We ran HISS on tetragonal Mo2Ge in I4/mmm and found that its volume per atom is 14.8 Å3/atom.
When trigonal CsKPbF6 in P3m1 (-1% isotropic strain within the (0001) plane) is calculated with r2SCAN, the volume per atom is 18.0 Å3/atom.
We ran SevenNet-l3i5 (machine-learned potential) on tetragonal Ca2PtAuN in P4/mmm and found that its volume per atom is 20.0 Å3/atom.
We ran HISS on BaCdSn in Cmcm and found that its volume per atom is 34.4 Å3/atom.
When trigonal TeAsCl in P3m1 is calculated with r2SCAN+D3(BJ), the volume per atom is 26.7 Å3/atom.
When tetragonal ZrNbV2Ge2 in P4mm is calculated with HSE06, the volume per atom is 15.9 Å3/atom.
When monoclinic Ga3AlSb2PN in Pm is calculated with WC, the volume per atom is 21.1 Å3/atom.
When orthorhombic PbZnSn2Se4 in Pmmm is calculated with r2SCAN, the volume per atom is 25.6 Å3/atom.
We ran r2SCAN on LiCdPSe4 in I-4 and found that its volume per atom is 27.2 Å3/atom.
When monoclinic Fe2CoGe in C2/m is calculated with r2SCAN, the volume per atom is 12.2 Å3/atom.
We ran MACE-MPA-0+D3(BJ) (machine-learned potential) on tetragonal AuBiOSe in P4/nmm and found that its volume per atom is 18.8 Å3/atom.
We ran HSE06+D3 on trigonal Al4Se3SCl4 in P3m1 and found that its volume per atom is 26.0 Å3/atom.
When hexagonal Pt2B in P63/mmc is calculated with r2SCAN, the volume per atom is 12.8 Å3/atom.
We ran r2SCAN on SrCaAuP in F-43m and found that its volume per atom is 24.7 Å3/atom.
When rhombohedral In5B2AsSb6 in R3m is calculated with HSE03, the volume per atom is 29.2 Å3/atom.
When Ga2Al2N3P in P3m1 (at 5 GPa) is calculated with LDA, the volume per atom is 12.2 Å3/atom.
We ran HSE06 on tetragonal CsKNa2S2 in P4mm and found that its volume per atom is 28.5 Å3/atom.
We ran HSE06+D3 on CdI2-type silicon(IV) sulfide (under uniaxial strain of +0.5% in the [11-20] direction) and found that its volume per atom is 18.3 Å3/atom. Experiment gives unstrained SiS2 (I-42d) a volume of 21.34 Å³/atom (diffraction).
We ran mBEEF on hexagonal Mo2CSi in P63/mmc and found that its volume per atom is 12.6 Å3/atom.
We ran HSE12s on D03 Mn3Ga (remark: not the ground state; doubtful) and found that its volume per atom is 17.6 Å3/atom.
When CuScSiTe4 in I-4 is calculated with LDA, the volume per atom is 30.4 Å3/atom.
We ran PBEsol on rhombohedral BeBiO3 in R3 and found that its volume per atom is 12.6 Å3/atom.
When cubic Nb6GaBi in Pm-3 is calculated with r2SCAN, the volume per atom is 18.3 Å3/atom.
When tetragonal MnFe2Co3 in P4/mmm (-2.4% isotropic strain within the (110) plane) is calculated with HSE06, the volume per atom is 11.5 Å3/atom.
When orthorhombic In4AlAs2Sb3 in Imm2 is calculated with r2SCAN, the volume per atom is 31.2 Å3/atom.
When tetragonal Ga2GeSe in I-42d is calculated with PBEsol, the volume per atom is 23.6 Å3/atom.
When monoclinic Si2SnGe in Cc (under uniaxial strain of -2% in the [001] direction) is calculated with GFN1-xTB (tight binding), the volume per atom is 24.4 Å3/atom.
When In5GaSe3S3 in P3m1 (+1.5% biaxial strain in the (0001) plane) is calculated with HSE06+D3(BJ), the volume per atom is 26.4 Å3/atom.
When triclinic CoSnCl5F in P1 (under an applied pressure of 0.5 GPa) is calculated with r2SCAN, the volume per atom is 21.2 Å3/atom.
When orthorhombic BaSr3SbBr5 in Imm2 (-1.6% isotropic strain within the (010) plane) is calculated with BEEF-vdW, the volume per atom is 38.6 Å3/atom.
We ran PET-OMAD-S (machine-learned potential) on orthorhombic InS in Pnnm and found that its volume per atom is 23.1 Å3/atom. Measurements on it find a volume of 23.29 Å³/atom (diffraction).
When orthorhombic HfZr2Rh6Ga3 in Immm (under an applied pressure of 2.5 GPa) is calculated with SevenNet-0 (machine-learned potential), the volume per atom is 15.7 Å3/atom.